DFT results

At the PBE+D3(BJ) level, a neutral selenium self-interstitial (Se_{i}) in triclinic BiSbSeTe2 (space group P1) (30-atom cell, chemical potentials of the pure elements) shows a formation energy E_f of 1.3 eV.

At the GGA-PBE level, a sheet of CdBr2 shows a VBM depth below vacuum of 7.3 eV.

At the MS2 level, a neutral arsenic-site vacancy (V_{As}) (site 4 of 6) in triclinic InGa5As6 (space group P1) (24-atom cell, chemical potentials of the pure elements) (remark: doubtful: it includes the strain energy of another functional's geometry) shows a formation energy E_f of 3.4 eV.

At the GGA-PBEsol level, a two-dimensional crystal of ordered Hf0.5Zr0.5PI0.75Cl0.25 shows a computed energy band gap of 1.1 eV.

At the GGA-PBEsol level, a neutral nitrogen-site vacancy (V_{N}) (site 2 of 3) in trigonal Zr6CN5 (space group P-3m1) (36 atoms per supercell) shows a N(E) within ~0.4 eV of E_F of 0.310 states/eV per atom.

According to r²SCAN, carbon-site phosphorus (P_{C}) in calcium carbide-II (space group C2/c) (on 1 of 16 sublattice sites) has a unit cell dimension a of 6.640 Å, a b-axis lattice constant of 4.235 Å, a c-axis lattice parameter of 7.275 Å, an average distance from the impurity site to its closest neighbour of 1.610 Å and a relative change in mean atomic volume of 1.589 %.

At the GGA-PBEsol level, monoclinic Ge2Bi2Te5 (space group Cm) (remark: doubtful: the k-mesh, or the interpolation on it, may be too coarse) shows a volume of 32 Å^3/atom.

Experiment gives InS (Pnnm) a volume of 23.29 Å³/atom (diffraction). At the MACE-MPA-0+D3(BJ) (machine-learned potential) level, orthorhombic indium monosulfide shows a volume of 23 Å^3/atom.

According to optB88-vdW, the (11-20) surface of L11 NiCu (space group R-3m) (6.2 Å film) has a surface energy σ of 2.5 J/m^2.

At the GGA-PBEsol level, hexagonal Mn3Sn (space group P63/mmc) shows a magnetic moment of 1.2 Bohr magnetons per atom.

According to GGA-PBEsol, aluminum-site tin (Sn_{Al}) (next to 8 Al, 3 Mo and 1 Ti) in monoclinic TiMoAl6 (space group C2/m) (on 1 of 18 sublattice sites) has a N(E) within ~0.4 eV of E_F of 0.338 states/eV per atom.

According to GGA-PBEsol, Mn substituting for Ru in TiNbRu2 (space group P4/mmm) (1 in 16) has a substitution energy E_sub of 0.1 eV.

At the r2SCAN+rVV10 level, a (100)-oriented tetragonal TaWMo surface (space group I4mm) (film thickness 7.9 Å) shows a vacuum work function of 4.2 eV.

According to GGA-PBE, orthorhombic LiB2C4 (space group Cmmm) has a unit cell dimension a of 4.575 Å, a b-axis lattice constant of 7.867 Å and a c-axis lattice parameter of 3.701 Å.

According to GGA-PBEsol, a (11-20)-oriented rhombohedral ordered PbS0.5Se0.5 surface (space group R-3m) (film thickness 8.6 Å) (remark: doubtful: it includes the strain energy of another functional's geometry) has a surface energy σ of 0.5 J/m^2.

Measurements on Pt (Fm-3m) find a mean surface energy of 2.28 J/m² (at the melting point). According to LDA, a (110)-oriented fcc platinum surface (film thickness 4.2 Å) (remark: doubtful: it includes the strain energy of another functional's geometry) has a surface energy σ of 2.6 J/m^2.

According to GGA-PBEsol, a (10-10)-oriented B4 magnesium selenide surface (film thickness 3.7 Å) has a VBM depth below vacuum of 6.2 eV.

According to vdW-DF2, neutral oxygen in an interstitial position (O_{i}) in rhombohedral YSc2AlN4 (space group R3m) (32-atom cell, chemical potentials of the pure elements) (remark: doubtful: it includes the strain energy of another functional's geometry) has a formation energy E_f of 0.9 eV.

According to MACE-MPA-0 (machine-learned potential), a neutral oxygen-site vacancy (V_{O}) (site 4 of 4) in monoclinic ordered Mg0.25Zn0.75O (space group Pm) (32-atom cell, chemical potentials of the pure elements) has a formation energy E_f of 4.6 eV.

According to revPBE, Fe2CoPt3Ni2 (space group R3m) has a N(E) within ~0.4 eV of E_F of 1.055 states/eV per atom, a spin polarisation near the Fermi level of -56.42 % and a maximum local spin moment of 2.933 μ_B.

At the PET-MAD-S 1.6 (machine-learned potential) level, a (100)-oriented monoclinic HfZr2N3 surface (space group C2/m) (film thickness 20.6 Å) shows a surface energy σ of 1.4 J/m^2.

According to LDA+U, a two-dimensional crystal of brucite-type H2FeO2 (3 ML) (remark: doubtful: the run may have ended in a false, metastable or unconverged electronic or spin state) has a magnetic moment of 0.8 Bohr magnetons per atom.

According to GGA-PBE, a two-dimensional crystal of PbSnCl4 has an electron affinity χ of 4.3 eV.

According to LDA, a (001)-oriented orthorhombic Ta2VC3 surface (space group Immm) (film thickness 9.1 Å) has an average nearest-neighbor distance ⟨d_NN⟩ of 2.094 Å, a separation of the film's two opposite outermost atomic planes of 7.553 Å and a shortest interatomic contact of 2.050 Å.

At the GGA-PBEsol level, a (110)-oriented tetragonal CsBrF surface (space group I4/mmm) (film thickness 6.1 Å) shows a computed energy band gap of 2.7 eV.

At the GFN1-xTB (tight binding) level, B2PN (space group P-4m2) shows a computed energy band gap of 2.8 eV.

At the HSE level, a (10-10) film of Na3Bi (about 9 Å thick, with Li for the outermost Na) shows a computed energy band gap of 0.3 eV.

At the rVV10 level, a two-dimensional crystal of monoclinic Sn2PtS3Se3 (space group Cm) (1 ML) (remark: doubtful) shows an electron affinity χ of 5.0 eV.

At the GGA-PBEsol level, tetragonal Y2TiAlN4 (space group P-42m) shows a volume of 14 Å^3/atom.

According to r²SCAN, carbon-site nitrogen (N_{C}) (next to 2 Mo and 4 W) in orthorhombic ordered W0.5Mo0.5C (space group Pmm2) (on 1 of 16 sublattice sites) has a N(E) within ~0.4 eV of E_F of 0.136 states/eV per atom.

According to LDA, a sheet of ZrTe2 (space group P-3m1) (2 layers) has a vacuum work function of 5.1 eV.

According to GGA-PBE, a (100)-oriented tetragonal BaFe2PAs surface (space group I4mm) (film thickness 7.7 Å) (remark: doubtful) has a N(E) within ~0.2 eV of E_F of 1.385 states/eV per atom.